We ran PBE+D3 on an atomically thin sheet of ordered SnS1.5Se0.5 (Pmc2_1, No. 26) (2 ML) (remark: doubtful) and found that its electron affinity χ is 5.22 eV.

When the (010) surface of Al3NPAs (Imm2) (7.4 Å film) is calculated with r²SCAN, the electron affinity χ is 3.79 eV.

We ran PW91 on the (110) face of ordered Hf0.5Ti0.5O2 (I4_1md, No. 109) (9.4 Å slab) and found that its electron affinity χ is 4.81 eV.

When an atomically thin sheet of ordered WSe1.5S0.5 (Cm, No. 8) (1 ML) is calculated with PBE+D3(BJ) (remark: doubtful), the electron affinity χ is 3.67 eV.

We ran DFT-LDA on a neutral S-on-Se antisite in a sheet of Ga2SeS (36-atom cell) (remark: doubtful) and found that its electron affinity χ is 4.01 eV.

We ran HSE06@PBE on the (11-20) face of ZnLiSb (P6_3mc, No. 186) (6.5 Å slab) and found that its electron affinity χ is 3.91 eV.

When the (11-20) surface of SnGeSeTe (R3m) (8.5 Å film) is calculated with rev-vdW-DF2, the electron affinity χ is 4.04 eV.

We ran revPBE+SOC on the (11-20) face of rhombohedral GeTe (8.3 Å slab) and found that its electron affinity χ is 3.90 eV. Experiment gives GeTe (R3m) an electron affinity of 4.2 eV (2e+20 carriers per cm³, from Al-Al2O3-GeTe junction, tunnelling).

When an atomically thin sheet of WSeTe (at an in-plane biaxial strain of +1.2%) is calculated with DFT-LDA (remark: doubtful), the electron affinity χ is 4.45 eV.

We ran GGA-PBEsol on the (11-20) surface of MgCdS2 (P3m1) (10.2 Å film) and found that its electron affinity χ is 3.90 eV.

When a sheet of InGaSe2 (R3m) (1 layer) is calculated with PBE+D3 (remark: doubtful), the electron affinity χ is 4.45 eV.

We ran HSE on the (110) face of GaP (9.7 Å slab) and found that its electron affinity χ is 4.09 eV. Measurements on it find an electron affinity of 3.45 eV (single crystal, (110) face, cleaved surface, approximate preliminary value, photoemission).

When the (0001) face of trigonal Te (11.9 Å slab) is calculated with GGA-PBEsol, the electron affinity χ is 5.06 eV. In experiments on Te (P3121), the electron affinity is 4.6 eV.

When the (100) surface of beta-Ga2O3 (C2/m) (6.0 Å film) is calculated with GGA-PBE, the electron affinity χ is 4.76 eV. Measurements on it find an electron affinity of 4 eV (single crystal, (100) face, photoemission spectroscopy).

When an atomically thin sheet of Janus SnSSe (P3m1, No. 156) (3 ML) is calculated with PBE+D3(BJ) (remark: doubtful), the electron affinity χ is 5.02 eV.

When a sheet of 1T-HfSe2 (P-3m1) (1 layer) is calculated with r²SCAN, the electron affinity χ is 4.96 eV.

When the (001) surface of CuTaS3 (Pnma) (5.8 Å film) is calculated with GGA-PBEsol, the electron affinity χ is 5.10 eV.

When the (10-11) surface of T2-MgAl2C2 (P-3m1) (7.9 Å film) is calculated with HSE06@PBE, the electron affinity χ is 1.84 eV.

We ran GGA-PBEsol on the (11-20) surface of HgZnSe2 (P3m1) (8.3 Å film) and found that its electron affinity χ is 4.41 eV.

We ran PBE+D3(BJ) on the (110) face of alpha-InCuSe2 (10.2 Å slab) and found that its electron affinity χ is 4.40 eV. When InCuSe2 (chalcopyrite, I-42d) is measured, the electron affinity is 4.6 eV (p-type).

When an atomically thin sheet of ordered GaTe0.5Se0.5 is calculated with PBE+D3 (remark: doubtful), the electron affinity χ is 3.92 eV.

When an atomically thin sheet of HgCd3Cl5Br3 (Cm, No. 8) (1 ML) is calculated with DFT-LDA, the electron affinity χ is 5.04 eV.

We ran GGA-PBE on the (11-20) surface of ScGaMgO4 (R3m) (5.0 Å film) and found that its electron affinity χ is 2.69 eV.

When the (010) face of ordered Mg0.25Cd0.75O (Amm2, No. 38) (8.7 Å slab) is calculated with r2SCAN+D3(BJ), the electron affinity χ is 5.39 eV.